Relaxed structures from a DFT study of Ag on Ge's site in GeO2 (P3121)

They can include metastable forms and reference structures, such as a clean host or a free molecule. Learned potentials proposed many of the starting structures, and made any amorphous part.

A periodic cell (1 Ag, 53 Ge and 108 O atoms, charge -2, atomic moments summing to 0.9 μB), relaxed in r2SCAN with forces of up to 0.24 eV/Å left:
162
Lattice="7.4813 -4.3193 -11.3487 0 8.6387 -11.3487 7.4813 4.3193 11.3487" pbc="T T T"
O 8.06 2.521 -17.557
Ge 6.394 2.378 -17.037
O 5.77 3.95 -16.54
O 3.697 5.645 -15.662
O 6.148 1.32 -15.638
O 8.629 5.65 -15.583
Ge 7.19 -0.013 -15.155
Ge 4.755 4.337 -15.144
Ge 9.681 4.327 -15.054
O 6.157 7.319 -14.661
O 8.639 2.979 -14.624
O 11.228 7.251 -14.614
O 8.196 0.369 -13.761
O 5.736 4.723 -13.734
O 10.612 4.683 -13.593
Ge 8.817 1.925 -13.216
Ge 11.395 6.202 -13.197
Ge 6.317 6.307 -13.211
O 5.53 1.702 -12.741
O 8.001 6.037 -12.744
O 3.123 6.098 -12.736
O 7.996 2.703 -11.858
O 10.568 6.931 -11.816
O 5.534 7.052 -11.828
Ge 8.873 -1.71 -11.393
Ge 8.886 6.677 -11.363
Ge 6.337 2.426 -11.339
Ge 3.824 6.936 -11.303
O 8.125 -0.111 -11.047
O 5.677 3.998 -10.92
O 8.324 8.268 -10.869
O 3.151 8.472 -10.906
O 10.753 3.759 -10.772
O 13.292 8.136 -10.8
O 13.509 5.407 -9.969
O 8.721 5.598 -9.975
O 3.691 5.763 -9.965
O 8.6 -2.424 -9.85
O 11.09 1.052 -9.892
O 6.146 1.395 -9.919
Ag 1.482 8.572 -9.558
Ge 7.207 0.022 -9.536
Ge 4.687 4.408 -9.512
Ge 7.283 8.613 -9.487
Ge 12.245 8.596 -9.461
Ge 9.722 4.255 -9.444
O 0.899 6.682 -9.156
O 6.282 7.246 -9.053
O 6.102 -1.239 -8.975
O 3.654 3.055 -9.023
O 8.647 2.96 -8.941
O 11.165 7.311 -8.937
O 8.196 0.333 -8.096
O 5.746 4.683 -8.12
O 8.277 8.981 -8.068
O 13.263 9.045 -8.093
O 10.713 4.66 -8.037
Ge 6.389 -2.327 -7.611
Ge 8.814 1.883 -7.552
Ge 3.853 1.985 -7.634
Ge 1.303 5.995 -7.623
Ge 6.363 6.247 -7.598
Ge 11.346 6.229 -7.556
O 3.447 8.47 -7.567
O 8.024 -2.657 -7.059
O 5.506 1.736 -7.092
O 2.981 5.868 -7.116
O 8.028 5.975 -7.071
O 13.02 6.012 -7.079
O 10.481 1.63 -7.045
O 5.629 10.227 -7.004
O 5.534 7.007 -6.259
O 10.553 -1.802 -6.201
O 5.564 -1.669 -6.186
O 12.995 2.544 -6.201
O 2.975 2.624 -6.243
O 8.007 2.606 -6.161
O 10.519 6.923 -6.16
Ge 3.763 7.083 -6.061
Ge 8.891 -1.983 -5.67
Ge 3.894 -1.906 -5.691
Ge 11.337 2.319 -5.666
Ge 1.314 2.355 -5.74
Ge 6.317 2.431 -5.684
Ge 8.839 6.693 -5.684
O 5.725 4.018 -5.255
O 8.261 -0.394 -5.202
O 3.254 -0.348 -5.194
O 0.697 3.915 -5.211
O 10.734 3.904 -5.186
O 8.212 8.26 -5.193
O 3.327 8.455 -5.019
O 3.679 5.915 -4.536
O 1.156 1.321 -4.315
O 6.168 1.325 -4.315
O 8.684 5.641 -4.273
O 11.173 1.273 -4.25
O 6.284 10.041 -4.183
Ge 4.592 4.549 -3.987
Ge 2.25 0.048 -3.789
Ge 7.209 -0.01 -3.834
Ge 12.245 -0.04 -3.76
Ge 9.723 4.306 -3.797
Ge 7.273 8.657 -3.746
O 3.636 3.143 -3.439
O 8.683 2.976 -3.31
O 13.626 2.978 -3.307
O 11.19 7.32 -3.316
O 8.72 11.667 -3.263
O 6.188 7.381 -3.238
O 5.598 4.752 -2.518
O 8.205 0.359 -2.416
O 13.259 0.351 -2.368
O 3.273 0.537 -2.449
O 10.738 4.686 -2.405
O 8.372 8.986 -2.406
Ge 3.853 2.143 -2.004
Ge 8.852 1.912 -1.911
Ge 13.897 1.929 -1.907
Ge 6.301 6.231 -1.907
Ge 11.35 6.263 -1.911
Ge 8.936 10.576 -1.886
O 5.51 1.799 -1.483
O 10.526 1.665 -1.424
O 0.616 1.796 -1.44
O 2.99 5.936 -1.358
O 7.974 5.949 -1.413
O 5.573 10.241 -1.365
O 3.049 2.874 -0.608
O 8.025 2.614 -0.521
O 13.042 2.585 -0.504
O 5.488 6.813 -0.451
O 10.476 6.932 -0.534
O 8.028 11.187 -0.505
Ge 11.369 2.345 -0.028
Ge 6.347 2.355 -0.037
Ge 8.811 6.664 -0.031
Ge 3.847 6.481 0.096
Ge 6.407 10.86 0.077
O 10.729 3.907 0.46
O 8.164 8.204 0.508
O 5.709 3.875 0.566
O 6.232 1.281 1.356
O 11.195 1.263 1.351
O 8.67 5.599 1.37
Ge 9.73 4.291 1.865
Ge 7.161 8.491 1.945
Ge 4.65 4.026 1.985
O 6.127 7.098 2.326
O 3.782 2.57 2.443
O 8.699 2.958 2.367
O 10.752 4.71 3.236
O 5.646 4.508 3.371
O 8.094 8.677 3.443
Ge 8.879 1.917 3.783
Ge 6.304 6.091 3.762
Ge 3.901 1.515 3.903
O 10.565 1.719 4.247
O 7.973 5.854 4.276
O 8.082 2.623 5.188
Ge 6.408 2.376 5.695
O 5.765 3.945 6.176

A periodic cell (1 Ag, 23 Ge and 48 O atoms, atomic moments summing to 0.9 μB), relaxed in r2SCAN with forces of up to 0.47 eV/Å left:
72
Lattice="-4.9875 -8.6387 0 -9.9751 0 0 0 0 -11.3487" pbc="T T T"
Ge -8.604 -6.269 -11.336
Ge -11.053 -2.01 -11.287
O -6.371 -0.102 -11.016
O -9.269 -4.729 -10.811
O -4.266 -4.711 -10.813
O -1.688 -0.422 -10.837
O -14.028 -7.611 -10.315
O -6.255 -2.828 -10.003
O -8.737 -7.33 -9.943
O -11.339 -3.086 -9.912
Ag -7.71 -0.296 -9.554
Ge -5.307 -4.229 -9.469
Ge -2.703 -0.011 -9.453
Ge -10.292 -4.412 -9.404
O -11.296 -5.798 -8.952
O -6.364 -5.553 -8.98
O -3.749 -1.336 -8.969
O -9.181 -1.106 -8.523
O -4.306 -3.907 -8.052
O -11.531 -8.529 -7.959
O -6.749 -8.215 -8.034
O -9.298 -3.971 -8.015
Ge -11.06 -6.853 -7.55
Ge -6.129 -6.634 -7.594
Ge -3.63 -2.365 -7.546
Ge -8.739 -2.401 -7.419
O -4.428 -6.835 -7.177
O -9.37 -6.939 -7.072
O -7.024 -2.656 -7.06
O -1.981 -2.65 -6.998
O -11.897 -6.144 -6.162
O -4.498 -1.645 -6.188
O -6.913 -5.988 -6.145
O -9.448 -1.908 -5.879
Ge -3.619 -6.265 -5.715
Ge -8.586 -6.231 -5.653
Ge -6.165 -1.929 -5.697
Ge -1.191 -1.994 -5.558
O -9.258 -4.686 -5.154
O -4.193 -4.681 -5.196
O -6.812 -0.383 -5.166
O -1.778 -0.385 -5.166
O -13.864 -7.339 -4.335
O -8.801 -7.293 -4.256
O -6.273 -2.978 -4.284
O -11.375 -3.056 -4.162
Ge -12.808 -8.632 -3.77
Ge -7.77 -8.63 -3.774
Ge -5.228 -4.308 -3.812
Ge -10.228 -4.324 -3.721
O -6.339 -5.595 -3.342
O -3.771 -1.364 -3.302
O -11.26 -5.664 -3.247
O -8.864 -1.282 -3.177
O -11.785 -8.253 -2.382
O -6.767 -8.244 -2.375
O -9.154 -3.954 -2.362
O -4.209 -3.977 -2.4
Ge -6.155 -6.655 -1.946
Ge -3.493 -2.441 -1.931
Ge -11.113 -6.722 -1.845
Ge -8.553 -2.384 -1.832
O -4.45 -6.817 -1.546
O -9.435 -6.964 -1.381
O -1.826 -2.662 -1.407
O -6.843 -2.516 -1.428
O -11.954 -5.979 -0.475
O -6.942 -5.993 -0.509
O -4.261 -1.745 -0.503
O -9.341 -1.822 -0.347
Ge -3.664 -6.249 -0.069
Ge -5.958 -1.786 -0.078

The host's own cell (GeO2), relaxed in HSE06 with the lattice held:
{"group": "P3_121", "cell": {"a": 4.988, "c": 5.674}, "sites": [["Ge", "3a", 0, 0.452, "2/3"], ["O", "6c", 0.0961, 0.6984, 0.4249]]}

A periodic cell (1 Ag, 23 Ge and 48 O atoms, charge +3, net moment 2 μB), relaxed in HSE06 with forces of up to 0.36 eV/Å left:
72
Lattice="-4.9875 -8.6387 0 -9.9751 0 0 0 0 -11.3487" pbc="T T T"
Ge -8.59 -6.255 -11.339
Ge -11.068 -1.966 -11.251
Ge -6.174 -1.807 -11.302
O -6.963 -0.263 -11.195
O -9.312 -4.753 -10.846
O -1.792 -0.435 -10.835
O -4.065 -4.634 -10.73
Ag -11.647 -7.29 -10.202
O -8.782 -7.332 -9.985
O -6.263 -2.896 -9.944
O -11.111 -2.938 -9.791
O -14.233 -8.148 -9.673
Ge -5.261 -4.231 -9.48
Ge -10.173 -4.327 -9.408
Ge -2.761 0 -9.448
O -6.237 -5.606 -9.053
O -9.265 -0.548 -9.087
O -11.248 -5.696 -8.946
O -3.77 -1.312 -8.945
O -11.555 -8.193 -8.486
O -6.792 -8.165 -8.074
O -4.308 -3.903 -8.067
O -9.133 -4.206 -8.022
Ge -6.121 -6.625 -7.641
Ge -3.665 -2.372 -7.576
Ge -11.104 -6.824 -7.495
O -4.492 -6.834 -7.087
O -9.469 -7.009 -6.975
O -2.045 -2.664 -7.013
Ge -8.68 -3.338 -6.614
O -6.994 -3.051 -6.631
O -11.961 -6.125 -6.181
O -6.979 -5.974 -6.246
O -4.511 -1.698 -6.208
O -9.533 -1.926 -6.137
Ge -8.549 -6.367 -5.67
Ge -3.651 -6.286 -5.68
Ge -1.242 -1.954 -5.66
Ge -6.059 -2.038 -5.54
O -9.153 -4.643 -5.28
O -6.831 -0.511 -5.268
O -1.807 -0.394 -5.17
O -4.13 -4.731 -5.035
O -13.779 -7.37 -4.327
O -11.297 -3.002 -4.255
O -8.718 -7.288 -4.214
O -5.991 -2.906 -4.011
Ge -7.751 -0.041 -3.86
Ge -10.192 -4.222 -3.769
Ge -2.75 -0.038 -3.754
Ge -5.172 -4.387 -3.706
O -11.134 -5.615 -3.373
O -6.3 -5.614 -3.277
O -8.729 -1.337 -3.261
O -3.69 -1.415 -3.228
O -11.611 -8.243 -2.602
O -9.123 -3.918 -2.46
O -6.748 -8.281 -2.379
O -4.104 -4.068 -2.166
Ge -11.009 -6.738 -2.051
Ge -6.201 -6.714 -1.917
Ge -8.565 -2.361 -1.86
Ge -3.577 -2.302 -1.747
O -4.521 -6.769 -1.444
O -9.468 -6.971 -1.328
O -6.947 -2.61 -1.302
O -2.014 -2.768 -1.174
Ge -3.694 -5.383 -0.862
O -12.018 -6.046 -0.696
O -6.98 -5.993 -0.544
O -9.477 -1.751 -0.517
O -4.497 -1.657 -0.457

A periodic cell (1 Ag, 23 Ge and 48 O atoms, charge +2, net moment 3 μB), relaxed in HSE06 with forces of up to 0.13 eV/Å left:
72
Lattice="-4.9875 -8.6387 0 -9.9751 0 0 0 0 -11.3487" pbc="T T T"
Ge -8.624 -6.253 -11.337
Ge -11.08 -2.014 -11.248
O -7.018 -0.396 -11.246
O -9.302 -4.75 -10.813
O -4.062 -4.612 -10.769
O -1.773 -0.467 -10.826
Ag -11.643 -7.457 -10.113
O -8.771 -7.347 -9.995
O -6.265 -2.947 -9.965
O -11.176 -3.013 -9.819
O -14.25 -8.364 -9.545
Ge -5.233 -4.25 -9.506
Ge -2.747 0 -9.456
Ge -10.201 -4.372 -9.374
O -6.179 -5.642 -9.065
O -3.772 -1.3 -8.959
O -9.271 -0.777 -8.987
O -11.212 -5.715 -8.865
O -11.682 -8.272 -8.166
O -6.792 -8.164 -8.067
O -9.084 -4.112 -8.068
O -4.29 -3.899 -8.085
Ge -6.09 -6.636 -7.641
Ge -3.669 -2.36 -7.597
Ge -11.136 -6.839 -7.429
O -4.47 -6.84 -7.068
O -9.462 -6.963 -6.953
O -2.038 -2.611 -7.043
Ge -8.659 -3.296 -6.635
O -6.976 -3.001 -6.634
O -6.946 -5.95 -6.259
O -4.499 -1.677 -6.223
O -11.958 -6.025 -6.133
O -9.521 -1.903 -6.115
Ge -8.521 -6.332 -5.68
Ge -3.637 -6.268 -5.662
Ge -1.237 -1.938 -5.675
Ge -6.056 -1.972 -5.556
O -9.105 -4.597 -5.3
O -6.826 -0.463 -5.224
O -1.765 -0.373 -5.165
O -4.182 -4.724 -5.04
O -13.799 -7.363 -4.318
O -11.327 -3.025 -4.302
O -8.654 -7.248 -4.218
O -5.983 -2.846 -4.029
Ge -10.201 -4.231 -3.823
Ge -7.768 -0.021 -3.82
Ge -2.712 -0.002 -3.755
Ge -5.211 -4.346 -3.714
O -11.041 -5.695 -3.509
O -6.338 -5.563 -3.255
O -3.673 -1.365 -3.249
O -8.738 -1.33 -3.228
O -11.652 -8.206 -2.561
O -9.183 -3.917 -2.482
O -6.715 -8.251 -2.379
O -4.122 -4.024 -2.217
Ge -11.022 -6.687 -2.072
Ge -6.203 -6.675 -1.902
Ge -8.569 -2.395 -1.852
Ge -3.591 -2.275 -1.78
O -4.518 -6.723 -1.458
O -9.48 -6.943 -1.347
O -6.959 -2.763 -1.343
O -2.02 -2.73 -1.224
O -11.986 -5.823 -0.856
Ge -3.672 -5.329 -0.912
O -6.997 -6.009 -0.52
O -9.477 -1.823 -0.492
O -4.529 -1.695 -0.486
Ge -6.222 -1.883 -0.004

A periodic cell (1 Ag, 23 Ge and 48 O atoms, charge +1), relaxed in HSE06 with forces of up to 0.27 eV/Å left:
72
Lattice="-4.9875 -8.6387 0 -9.9751 0 0 0 0 -11.3487" pbc="T T T"
Ge -8.725 -6.275 -11.336
Ge -11.098 -1.997 -11.276
O -6.862 -0.323 -11.287
O -9.336 -4.748 -10.812
O -4.182 -4.526 -10.837
O -1.729 -0.437 -10.802
O -6.325 -2.882 -10.074
O -8.79 -7.359 -9.974
O -11.312 -3.067 -9.915
Ge -5.288 -4.16 -9.522
Ge -7.663 -8.571 -9.427
Ag -11.717 -8.539 -9.406
Ge -10.293 -4.382 -9.402
O -6.213 -5.543 -9.019
O -8.92 -1.528 -9.029
O -8.635 -0.234 -8.989
O -11.205 -5.759 -8.862
O -3.754 -1.179 -8.88
O -6.627 -8.103 -8.109
O -4.311 -3.791 -8.136
O -9.267 -3.973 -8.044
Ge -5.994 -6.559 -7.607
Ge -3.619 -2.31 -7.568
O -11.51 -8.23 -7.512
Ge -8.639 -2.466 -7.485
Ge -10.95 -6.621 -7.336
O -4.324 -6.704 -7.152
O -1.976 -2.587 -7.079
O -9.245 -6.731 -7.015
O -6.972 -2.603 -7.041
O -6.762 -5.954 -6.151
O -9.466 -1.724 -6.162
O -4.455 -1.72 -6.16
O -11.845 -5.824 -6.067
Ge -13.493 -6.224 -5.684
Ge -11.116 -1.986 -5.676
Ge -6.098 -1.949 -5.667
Ge -8.401 -6.183 -5.614
O -1.737 -0.44 -5.167
O -9.051 -4.655 -5.1
O -6.717 -0.471 -5.051
O -4.126 -4.718 -5.034
O -13.78 -7.372 -4.402
O -8.654 -7.304 -4.289
O -11.263 -3.075 -4.332
O -6.183 -3.032 -4.276
Ge -10.209 -4.362 -3.832
Ge -5.267 -4.399 -3.796
Ge -2.748 -0.056 -3.821
Ge -7.825 -0.046 -3.798
O -11.193 -5.725 -3.417
O -6.364 -5.625 -3.287
O -3.733 -1.422 -3.332
O -8.868 -1.328 -3.265
O -6.802 -8.295 -2.392
O -11.837 -8.22 -2.441
O -9.34 -3.962 -2.381
O -4.199 -4.049 -2.264
Ge -11.16 -6.708 -1.981
Ge -6.294 -6.716 -1.922
Ge -8.688 -2.426 -1.915
Ge -3.588 -2.336 -1.873
O -7.019 -2.728 -1.505
O -4.62 -6.754 -1.425
O -9.592 -6.989 -1.317
O -2.006 -2.67 -1.298
Ge -3.767 -5.357 -0.906
O -12.083 -5.771 -0.806
O -7.106 -6.024 -0.561
O -4.536 -1.736 -0.59
O -9.484 -1.799 -0.503
Ge -6.237 -1.893 -0.191

A periodic cell (1 Ag, 23 Ge and 48 O atoms, net moment 1 μB), relaxed in HSE06 with forces of up to 0.13 eV/Å left:
72
Lattice="-4.9875 -8.6387 0 -9.9751 0 0 0 0 -11.3487" pbc="T T T"
Ge -11.099 -2.062 -11.298
Ge -6.187 -1.892 -11.347
O -4.26 -4.522 -10.952
O -6.985 -0.348 -11.023
O -9.159 -4.759 -10.801
O -1.643 -0.49 -10.762
O -8.706 -7.376 -10.009
O -13.619 -6.838 -9.872
O -11.219 -3.141 -9.935
O -6.179 -2.874 -9.918
Ge -5.183 -4.232 -9.496
Ag -8.258 -0.015 -9.454
Ge -2.688 -0.012 -9.456
Ge -10.171 -4.435 -9.419
O -11.165 -5.796 -9.003
O -6.229 -5.527 -8.981
O -8.628 -1.829 -9.037
O -3.717 -1.293 -8.912
O -6.647 -8.169 -8.139
O -4.178 -3.903 -8.109
O -9.255 -4.141 -7.959
O -11.985 -8.313 -7.882
Ge -11.185 -6.768 -7.567
Ge -6.119 -6.598 -7.611
Ge -3.589 -2.37 -7.551
Ge -8.549 -2.612 -7.494
O -9.559 -7.075 -7.003
O -4.512 -6.874 -7.026
O -1.944 -2.583 -7.048
O -6.917 -2.779 -6.936
O -7.046 -6.013 -6.268
O -11.985 -5.98 -6.228
O -9.405 -1.797 -6.205
O -4.455 -1.733 -6.181
Ge -8.658 -6.324 -5.712
Ge -3.631 -6.247 -5.665
Ge -11.054 -1.958 -5.675
Ge -6.085 -1.979 -5.634
O -9.225 -4.763 -5.195
O -6.718 -0.429 -5.16
O -1.678 -0.414 -5.157
O -4.246 -4.714 -5.128
O -13.709 -7.339 -4.308
O -8.691 -7.345 -4.301
O -11.218 -3.019 -4.304
O -6.213 -2.97 -4.209
Ge -10.204 -4.341 -3.824
Ge -7.701 -0.004 -3.781
Ge -2.673 -0.003 -3.783
Ge -5.214 -4.306 -3.738
O -11.197 -5.68 -3.351
O -6.22 -5.632 -3.255
O -3.698 -1.303 -3.264
O -8.722 -1.305 -3.248
O -11.697 -8.223 -2.406
O -6.663 -8.234 -2.409
O -9.23 -3.933 -2.439
O -4.23 -3.884 -2.372
Ge -11.063 -6.675 -1.929
Ge -6.056 -6.696 -1.886
Ge -8.61 -2.404 -1.898
Ge -3.66 -2.325 -1.853
O -9.432 -6.921 -1.389
O -4.408 -6.866 -1.355
O -6.987 -2.672 -1.343
O -2.047 -2.636 -1.298
O -11.896 -5.885 -0.621
O -4.561 -1.578 -0.56
O -6.923 -6.076 -0.511
O -9.488 -1.79 -0.527
Ge -3.554 -6.052 -0.064
Ge -8.569 -6.291 -0.014

A periodic cell (1 Ag, 23 Ge and 48 O atoms, charge -1), relaxed in HSE06 with forces of up to 0.13 eV/Å left:
72
Lattice="-4.9875 -8.6387 0 -9.9751 0 0 0 0 -11.3487" pbc="T T T"
Ge -11.102 -2.032 -11.305
O -6.341 -0.076 -10.932
O -9.288 -4.783 -10.808
O -4.264 -4.828 -10.791
O -1.747 -0.48 -10.844
O -14.086 -7.78 -10.537
O -8.669 -7.327 -9.971
O -11.318 -3.117 -9.957
O -6.218 -2.876 -10.034
Ag -12.673 -8.629 -9.458
Ge -7.661 -8.638 -9.457
Ge -5.272 -4.241 -9.504
Ge -10.26 -4.392 -9.409
O -6.331 -5.517 -8.956
O -11.214 -5.75 -8.877
O -3.673 -1.315 -8.944
O -9.1 -0.871 -8.393
O -6.736 -8.152 -8.071
O -4.298 -3.856 -8.105
O -9.243 -3.814 -8.123
O -11.327 -8.552 -7.989
Ge -10.998 -6.902 -7.556
Ge -6.113 -6.603 -7.609
Ge -3.624 -2.354 -7.559
Ge -8.71 -2.272 -7.478
O -4.435 -6.769 -7.184
O -9.332 -6.853 -7.062
O -7.042 -2.612 -7.061
O -2.008 -2.645 -6.983
O -11.895 -6.221 -6.199
O -6.896 -6.005 -6.164
O -4.498 -1.689 -6.208
O -9.465 -1.97 -5.924
Ge -13.564 -6.294 -5.739
Ge -8.544 -6.23 -5.653
Ge -6.155 -1.924 -5.739
Ge -11.147 -2.047 -5.572
O -4.153 -4.747 -5.17
O -9.217 -4.735 -5.1
O -1.751 -0.469 -5.136
O -6.802 -0.432 -5.137
O -13.834 -7.396 -4.413
O -6.213 -2.993 -4.361
O -8.731 -7.337 -4.32
O -11.328 -3.111 -4.205
Ge -5.206 -4.303 -3.85
Ge -7.807 -0.002 -3.784
Ge -2.74 -0.003 -3.788
Ge -10.191 -4.337 -3.712
O -6.344 -5.53 -3.362
O -3.739 -1.312 -3.259
O -11.2 -5.648 -3.204
O -8.842 -1.25 -3.157
O -4.237 -3.903 -2.458
O -11.793 -8.208 -2.43
O -6.748 -8.17 -2.433
O -9.141 -3.894 -2.391
Ge -6.167 -6.594 -1.996
Ge -3.559 -2.406 -1.914
Ge -11.146 -6.717 -1.826
Ge -8.575 -2.345 -1.825
O -4.484 -6.672 -1.644
O -9.489 -6.951 -1.358
O -1.913 -2.634 -1.398
O -6.908 -2.42 -1.359
O -7.001 -6.001 -0.582
O -12.036 -6.025 -0.507
O -4.346 -1.767 -0.512
O -9.426 -1.87 -0.384
Ge -3.729 -6.368 -0.093
Ge -8.618 -6.286 -0.005
Ge -6.01 -1.727 -0.009

A periodic cell (1 Ag, 23 Ge and 48 O atoms, charge -2, net moment 1 μB), relaxed in HSE06 with forces of up to 0.10 eV/Å left:
72
Lattice="-4.9875 -8.6387 0 -9.9751 0 0 0 0 -11.3487" pbc="T T T"
O -11.528 -8.582 -11.255
Ge -11.061 -2.084 -11.27
O -4.368 -4.516 -10.943
O -9.291 -4.82 -10.791
O -1.675 -0.515 -10.829
O -4.412 -7.225 -10.184
O -6.254 -2.636 -10.051
O -8.578 -7.328 -9.954
O -11.302 -3.192 -9.945
Ge -5.324 -4.024 -9.572
Ge -7.528 -8.6 -9.436
Ge -10.26 -4.476 -9.376
Ag -12.869 -8.33 -9.349
O -6.361 -5.305 -8.965
O -3.55 -1.239 -8.864
O -11.225 -5.818 -8.844
O -9.125 -1.324 -8.817
O -4.294 -3.772 -8.178
O -6.591 -8.037 -8.095
O -9.258 -4.03 -8.032
O -11.42 -8.516 -7.89
Ge -6.042 -6.444 -7.683
Ge -8.702 -2.412 -7.599
Ge -10.987 -6.924 -7.478
Ge -3.588 -2.332 -7.529
O -4.385 -6.66 -7.193
O -7.027 -2.671 -7.119
O -9.301 -6.898 -7.032
O -2.017 -2.748 -6.915
O -6.864 -5.932 -6.213
O -4.513 -1.681 -6.207
O -11.848 -6.167 -6.118
O -9.42 -2.015 -6.032
Ge -6.186 -1.935 -5.8
Ge -13.529 -6.256 -5.718
Ge -8.484 -6.251 -5.654
Ge -11.062 -2.179 -5.548
O -6.849 -0.462 -5.181
O -4.123 -4.714 -5.143
O -1.643 -0.586 -5.115
O -9.237 -4.84 -5.003
O -13.862 -7.406 -4.442
O -6.239 -3.003 -4.409
O -8.606 -7.399 -4.347
O -11.274 -3.231 -4.175
Ge -5.215 -4.28 -3.854
Ge -2.649 -0.076 -3.8
Ge -7.856 -0.044 -3.833
Ge -10.233 -4.522 -3.598
O -6.313 -5.556 -3.395
O -3.67 -1.362 -3.269
O -8.883 -1.318 -3.23
O -11.226 -5.785 -2.997
O -11.818 -8.309 -2.499
O -6.68 -8.205 -2.437
O -9.137 -3.97 -2.351
O -4.275 -3.886 -2.446
Ge -6.152 -6.608 -2.012
Ge -8.584 -2.393 -1.877
Ge -3.576 -2.407 -1.871
Ge -11.25 -6.942 -1.589
O -4.485 -6.657 -1.594
O -6.917 -2.474 -1.417
O -9.531 -7.041 -1.285
O -1.943 -2.676 -1.335
O -7.035 -5.982 -0.648
O -9.43 -1.854 -0.456
O -4.395 -1.668 -0.549
O -12.132 -5.999 -0.415
Ge -6.096 -1.575 -0.121
Ge -8.618 -6.313 -0.007
Ge -3.862 -6.151 -0.022

A periodic cell (1 Ag, 23 Ge and 48 O atoms, charge -3), relaxed in HSE06:
72
Lattice="-4.9875 -8.6387 0 -9.9751 0 0 0 0 -11.3487" pbc="T T T"
O -11.458 -8.508 -11.347
Ge -3.846 -6.035 -11.241
Ge -10.975 -2.263 -11.145
O -4.392 -4.36 -11.001
O -1.517 -0.641 -10.795
O -9.303 -4.923 -10.709
O -6.241 -2.515 -10.106
O -8.431 -7.391 -10.032
O -4.406 -6.894 -9.907
O -11.397 -3.459 -9.937
Ge -5.342 -3.925 -9.606
Ag -13.048 -8.626 -9.455
Ge -2.401 -0.001 -9.46
Ge -10.328 -4.707 -9.306
O -6.413 -5.171 -8.976
O -9.375 -1.727 -8.994
O -3.437 -1.253 -8.886
O -11.233 -6.115 -8.808
O -4.313 -3.715 -8.205
O -6.5 -7.998 -8.129
O -9.378 -4.27 -7.913
Ge -5.974 -6.378 -7.783
Ge -8.822 -2.599 -7.668
O -6.466 -0.125 -7.562
Ge -3.571 -2.308 -7.523
Ge -11.039 -7.112 -7.352
O -4.371 -6.607 -7.158
O -7.115 -2.674 -7.24
O -9.33 -7.039 -6.987
O -2.043 -2.786 -6.857
O -6.874 -5.914 -6.314
O -4.52 -1.584 -6.276
O -11.873 -6.222 -6.061
O -9.435 -2.071 -6.088
Ge -6.281 -1.605 -6.127
Ge -8.464 -6.262 -5.711
Ge -3.591 -6.211 -5.662
Ge -11.048 -2.226 -5.512
O -4.076 -4.623 -5.165
O -1.544 -0.6 -5.098
O -6.928 -0.357 -5.099
O -9.284 -4.901 -5.023
O -6.238 -2.822 -4.673
O -8.492 -7.363 -4.358
O -13.964 -7.343 -4.38
O -11.246 -3.275 -4.139
Ge -5.25 -4.036 -3.995
Ge -7.961 0 -3.783
Ge -2.508 -0.003 -3.787
Ge -10.234 -4.607 -3.574
O -6.258 -5.373 -3.432
O -8.977 -1.296 -3.187
O -3.503 -1.284 -3.222
O -11.227 -5.816 -2.89
O -11.927 -8.28 -2.458
O -6.542 -8.042 -2.469
O -4.307 -3.743 -2.542
O -9.061 -4.016 -2.404
Ge -6.066 -6.418 -2.055
Ge -8.581 -2.429 -1.905
Ge -3.487 -2.379 -1.864
O -4.458 -6.577 -1.467
O -6.889 -2.415 -1.499
Ge -11.276 -7.03 -1.436
O -9.515 -7.054 -1.288
O -1.898 -2.734 -1.26
O -7.037 -5.854 -0.712
O -4.348 -1.592 -0.59
O -9.368 -2.039 -0.411
O -12.115 -5.965 -0.322
Ge -6.055 -1.52 -0.213
Ge -8.564 -6.332 -0.042

A periodic cell (1 Ag, 23 Ge and 48 O atoms, charge +5), relaxed in HSE06 with forces of up to 0.31 eV/Å left:
72
Lattice="-4.9875 -8.6387 0 -9.9751 0 0 0 0 -11.3487" pbc="T T T"
Ge -11.13 -2.245 -11.251
O -6.853 -0.363 -10.887
O -9.289 -4.819 -10.794
O -4.113 -4.436 -10.83
O -1.645 -0.645 -10.797
O -8.041 -0.342 -10.226
O -8.535 -7.42 -10.124
O -8.561 -1.4 -10.081
O -6.338 -2.991 -9.973
O -11.242 -3.232 -9.818
Ge -5.243 -4.284 -9.508
Ge -10.211 -4.55 -9.358
Ge -2.481 -0.06 -9.446
Ag -10.194 -7.965 -9.167
O -6.112 -5.717 -9.09
O -11.07 -6.073 -8.866
O -3.923 -0.998 -8.882
O -6.596 -8.223 -8.06
O -4.362 -3.773 -8.108
O -11.641 -8.354 -7.958
O -9.146 -4.226 -8.037
Ge -6.044 -6.63 -7.605
Ge -3.842 -2.244 -7.527
Ge -11.303 -6.812 -7.152
O -2.17 -2.41 -7.142
O -4.444 -6.797 -6.988
O -9.618 -7.01 -6.764
O -7.067 -2.891 -6.658
Ge -8.729 -3.306 -6.649
O -7.02 -5.933 -6.334
O -9.617 -1.901 -6.227
O -4.67 -1.528 -6.199
O -12.117 -5.782 -6.079
Ge -1.311 -1.892 -5.725
Ge -8.536 -6.311 -5.618
Ge -3.785 -6.106 -5.541
Ge -6.23 -1.849 -5.521
O -9.139 -4.583 -5.302
O -6.959 -0.306 -5.177
O -1.792 -0.328 -5.171
O -4.338 -4.535 -5.059
O -11.423 -3.044 -4.401
O -13.877 -7.182 -4.184
O -8.613 -7.175 -4.133
O -6.179 -2.733 -4
Ge -10.315 -4.255 -3.895
Ge -7.684 -8.6 -3.736
Ge -12.877 -8.538 -3.745
Ge -5.347 -4.209 -3.698
O -11.066 -5.766 -3.568
O -6.362 -5.533 -3.284
O -3.716 -1.3 -3.259
O -8.884 -1.246 -3.254
O -9.313 -3.92 -2.522
O -11.847 -8.168 -2.387
O -6.683 -8.248 -2.357
O -4.254 -3.928 -2.207
Ge -11.1 -6.641 -2.055
Ge -6.147 -6.658 -1.959
Ge -8.675 -2.402 -1.99
Ge -3.642 -2.226 -1.821
O -4.497 -6.68 -1.407
O -7.054 -2.681 -1.427
O -9.572 -7.021 -1.323
O -2.102 -2.771 -1.254
O -11.972 -5.628 -0.906
Ge -3.673 -5.251 -0.92
O -6.978 -5.958 -0.592
O -9.522 -1.909 -0.514
O -4.607 -1.582 -0.52
Ge -8.599 -6.233 -0.141
Ge -6.196 -2.092 -0.075
